Task: estimate the GFN1-xTB (tight binding) result for ordered AlAs0.25P0.75 (space group Cm).
Answer: modulus of rigidity (Hill average) 35.39 GPa, VRH-averaged elastic modulus E 90.64 GPa, maximum zone-centre vibrational frequency of the computational cell 382.4 cm-1, E_mix (ref. AlAs and AlP, both P63mc) -20.40 meV/atom, ν_H 0.281 and Vickers hardness (empirical model) 5.343 GPa

Task: estimate the PET-OMat-S+D3(BJ) (machine-learned potential) result for BiSbTe2Se (space group R3m).
Answer: modulus of rigidity (Hill average) 18.31 GPa, VRH-averaged elastic modulus E 46.99 GPa, elastic constant C11 64.92 GPa, elastic constant C12 20.10 GPa, elastic constant C13 26.44 GPa and elastic constant C33 50.20 GPa

Task: estimate the Stillinger-Weber (force field) result for ordered HgTe0.75S0.25 (space group P-43m).
Answer: modulus of rigidity (Hill average) 15.90 GPa, VRH-averaged elastic modulus E 42.90 GPa, maximum zone-centre vibrational frequency of the computational cell 321.1 cm-1, E_mix (ref. HgTe and HgS, both F-43m) 15.33 meV/atom, ν_H 0.349 and speed of sound (longitudinal, polycrystalline) 2.915 km s⁻¹

Task: estimate the EAM (force field) result for PtFeCo6 (space group Fm-3m).
Answer: modulus of rigidity (Hill average) 51.66 GPa, VRH-averaged elastic modulus E 141.2 GPa, elastic constant C11 203.8 GPa, elastic constant C12 163.5 GPa, elastic constant C44 95.01 GPa and maximum zone-centre vibrational frequency of the computational cell 304.7 cm-1

Q: What does PET-OMat-S (machine-learned potential) give for ordered In0.4Ga0.6P (space group R3m)?
A: The modulus of rigidity (Hill average) is 38.88 GPa, the VRH-averaged elastic modulus E is 97.61 GPa, the elastic constant C11 is 122.0 GPa, the elastic constant C12 is 39.01 GPa, the elastic constant C13 is 33.60 GPa and the elastic constant C33 is 142.2 GPa.

Q: What does SevenNet-l3i5+D3(BJ) (machine-learned potential) give for Zn5S2Se2Te (space group I-4m2)?
A: The modulus of rigidity (Hill average) is 22.23 GPa, the VRH-averaged elastic modulus E is 60.10 GPa, the elastic constant C11 is 101.6 GPa, the elastic constant C12 is 40.28 GPa, the elastic constant C13 is 59.18 GPa and the elastic constant C33 is 88.65 GPa.

Task: estimate the rigid-ion Morse (force field) result for TiGe2O6 (space group C2).
Answer: modulus of rigidity (Hill average) 19.22 GPa, VRH-averaged elastic modulus E 25.79 GPa, maximum zone-centre vibrational frequency of the computational cell 1036 cm-1, E_mix (ref. GeO2 and TiO2, both P3221) 1.124 meV/atom, ν_H -0.329 and speed of sound (longitudinal, polycrystalline) 3.190 km s⁻¹

Q: What does SevenNet-0 (machine-learned potential) give for SnSi2GeO8 (space group Pm)?
A: The modulus of rigidity (Hill average) is 131.8 GPa, the VRH-averaged elastic modulus E is 335.2 GPa, the maximum zone-centre vibrational frequency of the computational cell is 861.0 cm-1 and the E_mix (ref. SnSi3O8 and SnGe3O8, both P2/m) is 14.47 meV/atom.

Q: What does PET-MAD-S 1.6 (machine-learned potential) give for Si9C (space group R3m)?
A: The modulus of rigidity (Hill average) is 60.82 GPa, the VRH-averaged elastic modulus E is 151.5 GPa, the elastic constant C11 is 172.9 GPa, the elastic constant C12 is 58.39 GPa, the elastic constant C13 is 51.54 GPa and the elastic constant C33 is 228.5 GPa.

Q: What does PET-OMat-S (machine-learned potential) give for Pd2MoNbSi2 (space group Pmn2_1)?
A: The modulus of rigidity (Hill average) is 78.21 GPa and the VRH-averaged elastic modulus E is 206.8 GPa.

Q: What does SevenNet-0 (machine-learned potential) give for InY3P4 (space group Pm-3m)?
A: The modulus of rigidity (Hill average) is 42.04 GPa, the VRH-averaged elastic modulus E is 108.9 GPa, the elastic constant C11 is 169.8 GPa, the elastic constant C12 is 48.17 GPa, the elastic constant C44 is 32.72 GPa and the maximum zone-centre vibrational frequency of the computational cell is 272.3 cm-1.

Task: estimate the PBEsol result for Zn5HgSe6 (space group Pm).
Answer: modulus of rigidity (Hill average) 25.30 GPa, VRH-averaged elastic modulus E 66.88 GPa and ν_H 0.322

Q: What does Stillinger-Weber (force field) give for Hg2Cd10SeSTe10 (space group P1)?
A: The modulus of rigidity (Hill average) is 20.57 GPa, the VRH-averaged elastic modulus E is 53.50 GPa, the maximum zone-centre vibrational frequency of the computational cell is 329.3 cm-1 and the E_mix (ref. Cd5HgSeTe5 and Cd5HgSTe5, both Cm) is -0.197 meV/atom.

Task: estimate the PET-OMat-S (machine-learned potential) result for Cs3SbAsI9 (space group P3m1).
Answer: modulus of rigidity (Hill average) 4.02 GPa, VRH-averaged elastic modulus E 10.30 GPa, maximum zone-centre vibrational frequency of the computational cell 169.2 cm-1, E_mix (ref. Cs3Sb2I9 and Cs3As2I9, both P-3m1) -0.802 meV/atom, ν_H 0.280 and speed of sound (longitudinal, polycrystalline) 1.749 km s⁻¹

Task: estimate the EAM (force field) result for Au3Cu3Ni2 (space group P2/m).
Answer: modulus of rigidity (Hill average) 30.85 GPa, VRH-averaged elastic modulus E 84.97 GPa, maximum zone-centre vibrational frequency of the computational cell 226.5 cm-1, E_mix (ref. NiCu3 and NiAu3, both R-3m) -76.90 meV/atom, ν_H 0.377 and speed of sound (longitudinal, polycrystalline) 3.377 km s⁻¹

Q: What does PET-MAD-S 1.6 (machine-learned potential) give for Pb4S2SeTe (space group Cm)?
A: The modulus of rigidity (Hill average) is 23.06 GPa, the VRH-averaged elastic modulus E is 59.38 GPa and the ν_H is 0.287.

Task: estimate the MACE-MPA-0 (machine-learned potential) result for Fe3Pt6NiAg2 (space group C2/m).
Answer: modulus of rigidity (Hill average) 74.52 GPa, VRH-averaged elastic modulus E 198.4 GPa, maximum zone-centre vibrational frequency of the computational cell 213.3 cm-1, E_mix (ref. FePt2Ni and FePt2Ag, both P4/mmm) 9.669 meV/atom, ν_H 0.331 and speed of sound (longitudinal, polycrystalline) 4.427 km s⁻¹

Task: estimate the SevenNet-0 (machine-learned potential) result for Ti6CN5 (space group C2/m).
Answer: modulus of rigidity (Hill average) 152.8 GPa, VRH-averaged elastic modulus E 388.0 GPa, ν_H 0.270, speed of sound (longitudinal, polycrystalline) 9.589 km s⁻¹, v_t (polycrystal) 5.382 km s⁻¹ and Debye characteristic temperature from elastic data 836.4 K

Task: estimate the SevenNet-l3i5 (machine-learned potential) result for ordered GeS1.25Se0.75 (space group Cm).
Answer: modulus of rigidity (Hill average) 20.61 GPa, VRH-averaged elastic modulus E 52.70 GPa and maximum zone-centre vibrational frequency of the computational cell 304.7 cm-1

Task: estimate the PBEsol result for ordered Cd0.5Zn0.5O (space group P3m1) (remark: doubtful).
Answer: modulus of rigidity (Hill average) 24.26 GPa, VRH-averaged elastic modulus E 68.07 GPa, elastic constant C11 143.8 GPa, elastic constant C12 93.45 GPa, elastic constant C13 97.99 GPa and elastic constant C33 200.2 GPa

Q: What does PET-OMat-S (machine-learned potential) give for RuOs3P8 (space group C2/m)?
A: The modulus of rigidity (Hill average) is 129.9 GPa, the VRH-averaged elastic modulus E is 320.6 GPa, the maximum zone-centre vibrational frequency of the computational cell is 518.8 cm-1, the E_mix (ref. RuP2 and OsP2, both Pnnm) is -1.085 meV/atom, the ν_H is 0.234 and the speed of sound (longitudinal, polycrystalline) is 6.619 km s⁻¹.

Task: estimate the SevenNet-0 (machine-learned potential) result for Ca6Ge2SO (space group Fm-3m).
Answer: modulus of rigidity (Hill average) 23.50 GPa, VRH-averaged elastic modulus E 60.10 GPa, maximum zone-centre vibrational frequency of the computational cell 342.8 cm-1, ν_H 0.279, speed of sound (longitudinal, polycrystalline) 5.141 km s⁻¹ and v_t (polycrystal) 2.847 km s⁻¹

Q: What does EAM (force field) give for FeCu5PtNi (space group Amm2)?
A: The modulus of rigidity (Hill average) is 51.96 GPa, the VRH-averaged elastic modulus E is 138.4 GPa, the maximum zone-centre vibrational frequency of the computational cell is 279.6 cm-1, the E_mix (ref. Fe6PtNi and Cu6PtNi, both P-6m2) is 4.223 meV/atom, the ν_H is 0.332 and the speed of sound (longitudinal, polycrystalline) is 4.307 km s⁻¹.

Task: estimate the PBE result for zinc-blende InAs (space group F-43m) (remark: doubtful).
Answer: modulus of rigidity (Hill average) 22.09 GPa, VRH-averaged elastic modulus E 57.51 GPa, elastic constant C11 67.59 GPa, elastic constant C12 38.67 GPa, elastic constant C44 29.35 GPa and ν_H 0.302
Measurements on InAs (F-43m) find a shear modulus of 28 GPa, a Young's modulus of 74 GPa, a C11 of 83.3 GPa (cubic ZnS structure), a C12 of 45.4 GPa (cubic, single crystal, 298 K), a C44 of 39.56 GPa (single crystal, 300 K) and a Poisson's ratio of 0.282 (isotropic average of measured elastic constants).

Q: What does PET-MAD-S 1.6+D3(BJ) (machine-learned potential) give for BiSbN2F2 (space group C2/c)?
A: The modulus of rigidity (Hill average) is 40.09 GPa, the VRH-averaged elastic modulus E is 101.8 GPa and the ν_H is 0.269.

Task: estimate the PET-OMat-S+D3(BJ) (machine-learned potential) result for ordered Cd0.4Hg0.6Te (space group R3m).
Answer: modulus of rigidity (Hill average) 12.53 GPa, VRH-averaged elastic modulus E 34.02 GPa, elastic constant C11 61.29 GPa, elastic constant C12 31.55 GPa, elastic constant C13 27.20 GPa and elastic constant C33 65.15 GPa

Q: What does SevenNet-0 (machine-learned potential) give for In2Al2BP5 (space group Cm)?
A: The modulus of rigidity (Hill average) is 29.62 GPa, the VRH-averaged elastic modulus E is 79.30 GPa, the maximum zone-centre vibrational frequency of the computational cell is 575.7 cm-1, the ν_H is 0.339, the Vickers hardness (empirical model) is 4.472 GPa and the speed of sound (longitudinal, polycrystalline) is 5.781 km s⁻¹.

Task: estimate the PET-OMAD-S (machine-learned potential) result for CuLiAg2Lu4S8 (space group Cm).
Answer: modulus of rigidity (Hill average) 23.87 GPa, VRH-averaged elastic modulus E 64.02 GPa, maximum zone-centre vibrational frequency of the computational cell 442.9 cm-1 and E_mix (ref. Lu2AgCuS4 and Lu2AgLiS4, both Pm) 3.656 meV/atom

Q: What does SevenNet-0 (machine-learned potential) give for TiGeSi2N4O2 (space group P1)?
A: The modulus of rigidity (Hill average) is 55.33 GPa, the VRH-averaged elastic modulus E is 141.1 GPa, the maximum zone-centre vibrational frequency of the computational cell is 969.8 cm-1, the ν_H is 0.275, the speed of sound (longitudinal, polycrystalline) is 7.418 km s⁻¹ and the v_t (polycrystal) is 4.131 km s⁻¹.

Task: estimate the PET-OMat-S (machine-learned potential) result for PdPt5Ge3 (space group Amm2).
Answer: modulus of rigidity (Hill average) 26.95 GPa and VRH-averaged elastic modulus E 76.85 GPa

Task: estimate the PET-OMAD-S (machine-learned potential) result for Pb3Sn (space group P3m1).
Answer: modulus of rigidity (Hill average) 10.55 GPa, VRH-averaged elastic modulus E 28.45 GPa, elastic constant C11 45.46 GPa, elastic constant C12 25.47 GPa, elastic constant C13 21.13 GPa and elastic constant C33 55.23 GPa

Q: What does PET-OMat-S (machine-learned potential) give for Mo2NbWTa2C3N3 (space group Cm)?
A: The modulus of rigidity (Hill average) is 163.4 GPa, the VRH-averaged elastic modulus E is 419.8 GPa, the maximum zone-centre vibrational frequency of the computational cell is 696.3 cm-1, the E_mix (ref. Ta2WNb3C3N3 and Ta2WMo3C3N3, both P31m) is -4.968 meV/atom, the ν_H is 0.284 and the speed of sound (longitudinal, polycrystalline) is 6.750 km s⁻¹.